(1 1 0) CaBe2Ge2-type As2BaPt2 surface by r²SCAN -> E_surf 0.66 J/m^2
CuInSTe (space group I212121, No. 24) by HSE06 -> computed energy gap 0.81 eV
AlGeLiSe4 (space group I-4, No. 82) by r2SCAN+rVV10 -> total magnetic moment per atom 0.00 Bohr magnetons per atom
FeIrMg (space group P4mm, No. 99) by r²SCAN -> formation enthalpy -0.17 eV per atom
O10Sn3Sr4 (space group Cmce, No. 64) by r2SCANh -> computed energy gap 4.40 eV
RhSnZr (space group P-62c, No. 190) by r²SCAN -> total magnetic moment per atom 0.00 Bohr magnetons per atom
MoNiP (space group P-62m, No. 189) by r²SCAN -> formation enthalpy -0.58 eV per atom
InN4PZn2 (space group Pmn21, No. 31) by HSE06 -> computed energy gap 2.86 eV
La3Si5 (space group P-62c) by r²SCAN -> mean atomic volume 23.6 Å^3/atom
Co3Li3O16Ti6 (space group P21, No. 4) by r²SCAN -> theoretical density 4.21 g/cm³, energy relative to the most stable decomposition products 25 meV/atom, cohesive energy per atom 6.03 eV per atom
O6TiV2 (space group P42/mnm, No. 136) by r2SCAN+U -> shear modulus G 125 GPa, E 322 GPa
CdCuGaS3 (space group Cc, No. 9) by HSE06+D3 -> total magnetic moment per atom 0.00 Bohr magnetons per atom
MgAl2S4 (space group Fd-3m) by r²SCAN -> B0 87 GPa
Mg2PN3 (space group Cmc21) by r²SCAN -> mean atomic volume 10.8 Å^3/atom [lab value: volume = 10.87 Å³/atom (diffraction)]
SrN2 (space group I4/mmm), (110) surface by r²SCAN -> ionization energy 1.88 eV
MgTe4Zn3 (space group I-42m, No. 121) by r2SCAN+rVV10 -> B0 48 GPa
HgCdSeS (space group Cc) by r²SCAN -> theoretical density 6.43 g/cm³, energy relative to the most stable decomposition products 33 meV/atom, cohesive energy per atom 2.26 eV per atom
GeIn4S4 (space group Pa-3, No. 205) by HSE06 -> computed energy gap 2.02 eV
Mg3ZnO4 (space group Pm-3m) by HSE06 -> computed smallest direct band-gap energy Eg,dir 5.33 eV
Co3MnO8 (space group P63mc, No. 186) by r2SCAN+U -> B0 160 GPa
Y3IrO6 (space group R-3) by r²SCAN -> mean atomic volume 13.5 Å^3/atom
H8O8SnSr2 (space group P21/c, No. 14) by r2SCAN+rVV10 -> B0 63 GPa
cubic antiperovskite AsNSr3 by diffusion Monte Carlo on cohesion (with LDA's fixed nodes) -> atomisation energy per atom calculated with diffusion QMC 3.55 eV per atom
(1 1 1) IrZr2 surface (space group I4/mcm, No. 140) by r²SCAN -> E_surf 2.06 J/m^2